Computed values

B2 ScRh [Pm-3m] / LAK / formation energy -1.07 eV/atom; vs measured: formation enthalpy = -189 kJ/mol (powder, direct synthesis calorimetry)
rhombohedral Al₅AsIn₂Sb₆ [R3m], -4.5% biaxial strain in the (0001) plane, other dimensions held / PET-MAD-S 1.6 (machine-learned potential) / strain energy per atom 49.28 meV per atom / mean in-plane stress σ_∥ (positive = tensile) -6.430 GPa
monoclinic HfS₂Se₂Ti [P2/m] / r²SCAN+D3(BJ) / bulk elastic modulus 39 GPa
monoclinic As₅BiS₂Te₇ [Cm] / TASK / calculated band gap 0.55 eV
WCu8 [I4/mmm], on the lattice of WIr8 / PBEsol / D(E) averaged from about 0.2 eV below to about 0.2 eV above E_F 0.729 states/eV per atom
triclinic C₄H₁₂F₄O₂Se₂Sn₂ [P1̄], at 4 GPa / r²SCAN+D3(BJ) / calculated lowest direct bandgap 3.945 eV
monoclinic C₁₀H₁₀F₆IN₂P [C2/m], -1.5% biaxial strain in the (100) plane / LDA (remark: doubtful) / electron effective mass m* 2.41 m₀
tetragonal RaCr₂Bi₂ intermetallic [I4/mmm], -1% biaxial strain in the (110) plane / HSE06 / calculated band gap 0.00 eV
tetragonal NbCu₂ intermetallic [I4/mmm] / optB88-vdW / D(E) averaged from about 0.2 eV below to about 0.2 eV above E_F 0.734 states/eV per atom / average electron speed at the Fermi level 5.457 10⁵ m/s
NaP3O8 [C2/m] / r2SCAN / volume per atom 10.9 Å3/atom
monoclinic SSeSn₂Te₂ [P2] / PBEsol / volume per atom 30.4 Å3/atom
tetragonal Cu₂InGaSe₄ (copper indium gallium selenide) [I4̄] / LDA / formation energy -0.26 eV/atom
cubic VCd₃ intermetallic [Pm3̄m], -1% uniaxial strain along [110] / AM05 (remark: not the ground state) / volume per atom 18.4 Å3/atom
hexagonal La₃Pt₂CuIn₃ intermetallic [P6̄2m], +1.5% shear strain between [0001] and [1-100] / HSE06 / calculated band gap 0.00 eV
orthorhombic Cu₃TlS₆ (copper thallium sulfide) [Cmmm] / PBEsol (remark: doubtful) / lattice constant a 9.421 Å / b 10.27 Å
trigonal NaK₅P₂ (sodium potassium phosphide) [P3m1] / HSE06 / formation energy -0.23 eV/atom
C12H9NOS2 [P21/c] / r²SCAN+rVV10 / hole effective mass (harmonic mean over directions) 1.866 m₀
trigonal In₃HfRh₈ intermetallic [P3m1] / r²SCAN+SOC / formation energy -0.28 eV/atom
orthorhombic Sr₂Ta₂O₇ (strontium tantalum oxide) [Cmc2₁] / SevenNet-l3i5 (machine-learned potential) (remark: doubtful) / volume per atom 14.4 Å3/atom; vs measured: volume = 13.84 Å³/atom (diffraction)
monoclinic Ca₄SeSr₂Te₅ [C2/m] / r2SCAN (remark: doubtful) / electron effective mass m* 0.37 m₀
trigonal Mg₃Cd₂BeSe₆ (magnesium cadmium beryllium selenide) [P3m1] / PET-OMat-S (machine-learned potential) / formation energy -0.90 eV/atom
cubic Ba₄Pd intermetallic [Pm3̄m], on the lattice of Ba4Ni / PBEsol / D(E) averaged from about 0.2 eV below to about 0.2 eV above E_F 0.858 states/eV per atom / modulus of rigidity (Hill average) 10.46 GPa / Hill-averaged Young's modulus 26.42 GPa / elastic constant C11 35.14 GPa / elastic constant C12 10.30 GPa / elastic constant C44 9.32 GPa
Sc5HfMn4 [P4/mmm] / r²SCAN+rVV10 / total magnetic moment per atom 1.29 μB/atom
monoclinic Sr₂LaWO₆ (strontium lanthanum tungsten oxide) [C2/m], -0.5% biaxial strain in the (001) plane / r2SCAN / maximum distance from W to its first-shell neighbors 1.975 Å / out-of-plane strain ε_⊥ for the (001) orientation 0.572 %
triclinic C₁₀H₆Cl₆N₂O₂ [P1̄] / evGW0@PBEsol / calculated band gap 5.03 eV
tetragonal Rh₂CoGe (rhodium cobalt germanide) [I4/mmm] / LDA (remark: without LO-TO splitting) / highest optical phonon frequency at Γ 265 cm-1
orthorhombic Cl₃Cs₂HfI₃ [Fmm2] / DSH / calculated lowest direct bandgap 4.783 eV
FePt3 [I4/mmm], -1.5% biaxial strain in the (001) plane / EAM (force field) / strain energy per atom 4.794 meV per atom / mean in-plane stress σ_∥ (positive = tensile) -3.728 GPa
cubic Mg₂Pd intermetallic [Fm3̄m] / EAM (force field) / longitudinal wave velocity of the polycrystalline aggregate 3.880 km s⁻¹ / transverse acoustic velocity v_T in polycrystalline form 1.288 km s⁻¹ / θ_D from the mean sound velocity 151.5 K
monoclinic Ni₆PtPd intermetallic [Cm] / EAM (force field) / lowest zone-center optical phonon frequency (negative if imaginary) 68.65 cm-1
orthorhombic BiSb₃Y₄ [Pmmm] / HSE06 / calculated band gap 0.00 eV
tetragonal Hf₄ZnIn₃ intermetallic [I4/mmm] / PET-OMat-S (machine-learned potential) / bulk elastic modulus 99 GPa